Simulation summary

cubic potassium fluoride (KF) [Fm-3m, #225] by r2SCAN → lattice constant a 5.330 Å [measured: a = 5.34 Å (rock-salt, powder X-ray diffraction)]
B1 sodium chloride by r2SCAN+D3 → elastic constant C33 66.6 GPa, elastic constant C44 13.9 GPa, elastic constant C66 13.9 GPa [measured: C44 = 12.8 GPa (halite, single crystal, 298 K), C66 = 12.8 GPa (single crystal)]
Pd2ZrGa [Fm-3m] by BEEF-vdW → lattice constant a 6.495 Å [measured: a = 6.375 Å (polycrystal, powder XRD)]
rutile cobalt(II) fluoride by LAK → isotropic shear modulus 38.5 GPa, isotropic Young's modulus 104 GPa, isotropic Poisson's ratio 0.352, elastic constant C11 138 GPa, elastic constant C12 108 GPa, elastic constant C13 92.4 GPa [measured: shear modulus = 39.2 GPa (single crystal, Voigt-Reuss-Hill average of measured single-crystal constants), Poisson's ratio = 0.347 (rutile, 298 K, Hill average from single-crystal elastic constants, ultrasonic pulse)]
B1 sodium bromide by revPBE+D3 → isotropic shear modulus 13.9 GPa, isotropic Young's modulus 34.8 GPa, isotropic Poisson's ratio 0.248, elastic constant C11 54.2 GPa, elastic constant C12 7.4 GPa, elastic constant C13 7.4 GPa [measured: shear modulus = 11.91 GPa (rock salt, 298 K, Hill average of single-crystal elastic constants, ultrasonic pulse), Young's modulus = 28 GPa (cubic, 293 K, polycrystalline average calculated from single-crystal elastic data), Poisson's ratio = 0.26 (cubic, polycrystal, 293 K), C11 = 40.37 GPa (single crystal, 298 K), C12 = 9.7 GPa (rock-salt, single crystal, 293 K)]
xenotime thulium phosphate by r2SCAN → isotropic shear modulus 75.8 GPa, isotropic Young's modulus 197 GPa, isotropic Poisson's ratio 0.302, elastic constant C12 35.4 GPa, elastic constant C13 110 GPa, elastic constant C33 406 GPa [measured: Young's modulus = 162 GPa (polycrystal, 98% dense), Poisson's ratio = 0.303 (polycrystal, 98% dense)]
cubic Laves phase LuFe2 by r2SCANh → net moment 1.34 μB per atom [measured: saturation moment per atom = 1 μB (upper end of the range 2.85-3.00 quoted from two earlier measurements)]
monoclinic thallium gallium diselenide [C2/c, #15] by r2SCAN+rVV10, corrected for spin-orbit coupling → energy of formation -0.63 eV per atom
blue bronze K3Mo10O30 by r2SCAN+rVV10 → energy of formation -2.19 eV per atom
double perovskite lanthanum magnesium titanate by PBE → electronic permittivity 5.18
cubic CaTiO3 [Pm-3m] by rev-vdW-DF2 → computed least direct gap 2.35 eV [measured: CaTiO3 (orthorhombic perovskite, Pnma): smallest direct gap = 3.5 eV (Gamma-Gamma, approximate)]
FeOCl [Pmmn] by rVV10 → lattice constant a 3.405 Å, lattice constant b 3.669 Å, lattice constant c 7.790 Å [measured: a = 3.79 Å (on the paper's own axes)]
alpha-cadmium phosphide by MS2 → computed band gap 0.17 eV [measured: band gap = 0.5 eV (tetragonal, approximate value)]
spherocobaltite (cobalt carbonate) by r2SCANh → spin moment of Co 2.63 μB
AlB2-type scandium diboride by BEEF-vdW → volume 10.0 Å³ per atom [measured: volume = 10.08 Å³/atom (diffraction)]
ICl [P21/c] by BEEF-vdW → energy of formation -0.23 eV per atom [measured: formation enthalpy = -8.44 kcal/mol (α, 298 K)]
Fe2As [P4/nmm] by revTPSS → volume 12.2 Å³ per atom [measured: volume = 13.10 Å³/atom (diffraction)]
gamma′-tetrairon nitride by PBE → volume 10.9 Å³ per atom [measured: Fe4N (P-43m): volume = 10.89 Å³/atom (diffraction)]
tetragonal SrAuSi3 [I4mm, #107] by revTPSS → volume 19.1 Å³ per atom
PdCrO2 [R-3m] by r2SCAN → energy of formation -1.71 eV per atom
double perovskite cesium sodium iron chloride by r2SCAN+rVV10 → lattice constant a 10.255 Å [measured: a = 10.278 Å (30 K, neutron powder diffraction)]
Ni3Sn-type LaAl3 [P63/mmc] by revTPSS → lattice constant a 6.627 Å, lattice constant c 4.591 Å [measured: a = 6.662, c = 4.609 Å (powder, X-ray diffraction)]
zinc-blende ZnS [F-43m, #216] by LDA → volume 18.6 Å³ per atom [measured: volume = 19.09 Å³/atom (diffraction)]
Th3P4-type La3Se4 by vdW-DF3-opt2 → lattice constant a 9.020 Å [measured: a = 9.06 Å (diffraction)]